| crystal | space group | case | theory | result | measured |
|---|---|---|---|---|---|
| Au2Ir2Te5 | P-3m1 | no spin | r²SCAN+rVV10 | ΔHf -0.10 eV atom⁻¹ | - |
| PtCu2P2 | #29 | - | PET-MAD, harmonic, on a structure that the potential relaxed and DFT didn't | minimum optical mode frequency at Γ from a machine-learning force field (MLFF, imaginary modes negative) -26 cm⁻¹; ω_max(Γ) (MLIP, no LO-TO splitting) 462 cm⁻¹; MLIP-predicted frequency of the softest cell-doubling mode (negative for an unstable mode) -26 cm⁻¹; MLIP minimum phonon frequency ω_min (negative if imaginary, otherwise 0) -26 cm⁻¹; MLIP maximum phonon frequency 467 cm⁻¹ | - |
| La2O3 (lanthanum oxide) | #62 | - | DFT-HSE06 | calculated minimum direct band gap 4.08 eV; calculated band-gap energy (incl. SOC) 3.82 eV | La2O3 (C-form, Ia-3): optical gap = 5.6 eV (film, onset of strong absorption, UV absorption edge); La2O3 (P-3m1): band gap = 5.4 eV |
| C16 Zr2Ni | #140 | - | DFT-r2SCAN | net magnetic moment μ 0.00 μ_B/atom | - |
| (120)-oriented KTlBr4 surface | #52 | - | r²SCAN+rVV10 | E_surf 0.19 J/m² | - |
| SrZrO3 (strontium zirconate) | #148 | - | AFQMC on cohesion (with the RPA's size correction) | E_coh (AFQMC) 6.77 eV atom⁻¹; ratio of the correlation contribution to the total cohesive energy 32 % | - |
| LiNi3Fe3O8 | #166 | - | DFT-r2SCAN | mass density 5.74 g/cm3; cohesive energy of the solid 4.89 eV atom⁻¹ | - |
| Ba3Zn3Bi4 | #220 | - | DFT-r2SCAN | ΔHf -0.68 eV atom⁻¹ | - |
| Ti5O8 | P1 | - | r²SCAN+U | ΔHf -3.06 eV atom⁻¹ | - |
| Cu2Hg2SnSe5 | C2221 | - | r²SCAN+rVV10 | net magnetic moment μ 0.00 μ_B/atom | - |
| BiPt2O4 | #88 | - | DFT-r2SCAN | bulk modulus K 166 GPa | - |
| V2Mn2C3 | #166 | - | DFT-PBEsol | highest magnetic moment on any atom 1.19 μ_B; magnetization 0.00 T; unsigned degree of spin polarisation at EF 0.00 %; energetic preference for ferromagnetism over the lowest-lying alternative ordering -8 meV per magnetic atom | - |
| MgZnBe4N4 | #10 | - | DFT-r2SCAN | net magnetic moment μ 0.00 μ_B/atom | - |
| Ga3C | #191 | - | DFT-r2SCAN | mass density 5.74 g/cm3; energy relative to the most stable decomposition products 257 meV atom⁻¹; cohesive energy of the solid 3.78 eV atom⁻¹; density of states at the Fermi energy 0.33 per eV per atom | - |
| W3Re2B4C3 | P3m1 | - | DFT-r2SCAN | cell volume per atom 9.8 A^3/atom | - |
| AgSbO3 | F-43m | - | r²SCANh | calculated minimum direct band gap 1.84 eV; mass density 6.85 g/cm3; energy relative to the most stable decomposition products -65 meV atom⁻¹ | AgSbO3 (Fd-3m): optical gap = 2.3 eV (at room temperature, by spectroscopic ellipsometry, on a polished pressed pellet) |